Computed values

| Formula | Symmetry | expt. | Theory | Bulk modulus [GPa] |
|---|---|---|---|---|
| Mn3O4 | I41/amd | bulk modulus 137 GPa (hausmannite, powder, isothermal, pressure derivative assumed 4, static compression) | rev-vdW-DF2 | 129 |
| TiN (titanium nitride) | - | bulk modulus 270 GPa (polycrystal, 298 K) | revTPSS | 292 |
| rock-salt rubidium bromide | Fm3̄m | bulk modulus 13 GPa (NaCl structure, 298 K, adiabatic) | r2SCAN+D4 | 15 |
| MnB4 | P21/c | bulk modulus 254 GPa (monoclinic, Peierls-distorted, synchrotron powder X-ray diffraction in diamond anvil cell) | PBEsol | 290 |
| orthorhombic perovskite scandium aluminate | - | bulk modulus 218 GPa (GdFeO3-type perovskite, isothermal, from high-pressure compression) | r2SCAN0 | 243 |
| B2 MgAg | Pm-3m | bulk modulus 66.2 GPa (single crystal, 250 K, adiabatic) | RPBE | 57 |
| cubic strontium fluoride | - | bulk modulus 71.4 GPa (at 298 K, by ultrasonic pulse superposition, on a single crystal) | revTPSS | 67 |
| hcp Cd | P63/mmc | bulk modulus 47.1 GPa | revPBE+D3 | 58 |
| cubic Cs₂KMnF₆ | Fm3̄m | - | PBEsol, Reuss's bound at 300 K, on the crystal relaxed again in that | 30 |
| cubic AuIn₂ | Fm3̄m | - | optB86b-vdW | 61 |
| stibnite (antimony sulfide) | - | bulk modulus 26.9 GPa | r2SCANh, Reuss's bound, as under hydrostatic pressure | 16 |
| orthorhombic BaV₂O₆·H₂O | P2₁2₁2₁ | - | MS2, Reuss's bound, as under hydrostatic pressure | 30 |